Calculated properties

formula & symmetry & system & measured & theory & remark & result \\
\hline
trigonal AlNiTlF6 & P312, #149 & +3.6% biaxial strain in the (0001) plane & - & evGW@r2SCAN & doubtful: the step to a band edge, which was taken from another method's bands, may not hold here & calculated band-gap energy 9.75 eV \\
trigonal InCo8Zr3 & P3m1, #156 & no spin & - & MS0 & - & calculated band-gap energy 0.00 eV \\
tetragonal K2GeI4 & I4/mmm, #139 & - & - & PET-OMAD-S (machine-learned potential) & without LO-TO splitting & top zone-centre optical mode 100 cm^-1 \\
hexagonal Bi2Hf6As & P-62m, #189 & - & - & PBEsol & - & incompressibility 118 GPa \\
Hf3SnS7Se & P3m1 & - & - & DSH & - & calculated band-gap energy 1.39 eV \\
monoclinic FeI3 & C2/m, #12 & - & - & r2SCAN+rVV10 & - & magnetic moment per atom 1.25 Bohr magnetons per atom \\
monoclinic Lu2Si2O7 & C2/m, #12 & - & volume = 12.51 Å³/atom (293 K, diffraction) & BLYP+D3 & - & volume 12.9 Å^3/atom \\
trigonal Pt2SnS2Se4 & P3m1, #156 & +1.5% uniaxial strain along [0001], other dimensions held & - & SOGGA11 & doubtful: the gap is so narrow that the bands may be crossed or inverted & calculated minimum direct band gap 0.957 eV \\
tetragonal Ag2Pd5S & I4mm, #107 & - & - & vdW-DF-C09 & - & enthalpy of formation -0.13 eV/atom \\
Cs2Tl2NiPdSe4 & Pmm2 & - & - & CAM-B3LYP & - & calculated minimum direct band gap 3.785 eV \\
triclinic MnCuO2 & P-1, #2 & +2% biaxial strain in the (001) plane & - & r²SCAN & - & longest Mn–neighbour distance in the first coordination sphere 1.951 angstrom; strain component in the direction normal to (001) -1.004 % \\
chalcopyrite CdSnAs2 & I-42d & +2% uniaxial strain along [100] & unstrained CdSnAs2 (chalcopyrite, I-42d): a = 6.094, c = 11.918 Å (x-ray diffraction), density = 5.72 g/cm³ & r²SCAN & - & c-axis lattice parameter 11.94 angstrom; ρ 5.539 g/cc; average distance from each atom to its closest neighbor 2.638 angstrom; shortest Cd–X distance (X in the first shell) 2.667 angstrom; longest Cd–neighbour distance in the first coordination sphere 2.667 angstrom; strain averaged over the two transverse directions -0.708 % \\
orthorhombic Co2RhIrTa4 & Amm2, #38 & - & - & BEEF-vdW & doubtful: it includes the strain energy of another functional's geometry & enthalpy of formation -0.26 eV/atom \\
orthorhombic Ni4TiHf2Ge4 & Immm, #71 & - & - & r2SCAN+rVV10 & - & D(E) averaged from about 0.4 eV below to about 0.4 eV above EF 0.400 states/eV per atom \\
tetragonal CrMnNb4B4 & P4/m, #83 & - & - & r²SCAN & - & enthalpy of formation -0.65 eV/atom \\
tetragonal AlCuAg2 & P4/mmm, #123 & - & - & WC & - & enthalpy of formation -0.06 eV/atom \\
rhombohedral InCuSi2O6 & R3, #146 & - & - & HSE06 & doubtful & reciprocal of the direction-averaged inverse hole effective mass 3.860 m_0 \\
BiMnF6 & R-3 & on the lattice of BiRuF6 & - & PBEsol+DMFT & - & maximum long-time d-shell magnetic moment in the paramagnetic phase 3.909 Bohr magnetons; largest instantaneous d-electron local moment 3.955 Bohr magnetons \\
In3Ga2As5 & C2 & - & - & HSE06 & - & calculated minimum direct band gap 0.689 eV \\
triclinic C28H24N2O4Te4 & P-1, #2 & - & - & r2SCAN+D3(BJ) & - & enthalpy of formation -0.09 eV/atom \\
rhombohedral Ga2In2BAs5 & R3m, #160 & - & - & r²SCAN & - & lattice constant a 4.022 angstrom; c-axis lattice parameter 49.81 angstrom; ρ 5.387 g/cc; average distance from each atom to its closest neighbor 2.384 angstrom \\
monoclinic BiScBa2O2Te3 & Cm, #8 & - & - & MACE-MPA-0 (machine-learned potential) & - & enthalpy of formation -1.81 eV/atom \\
hexagonal In2CaAs2 & P63/mmc, #194 & - & - & optB88-vdW & - & volume 27.7 Å^3/atom \\
tetragonal Ag2Au8NbTa & P4/mmm, #123 & - & - & r²SCAN & - & lattice constant a 2.916 angstrom; c-axis lattice parameter 24.64 angstrom; ρ 16.36 g/cc; average distance from each atom to its closest neighbor 2.884 angstrom; shortest Ta–X distance (X in the first shell) 2.863 angstrom; longest Ta–neighbour distance in the first coordination sphere 2.916 angstrom \\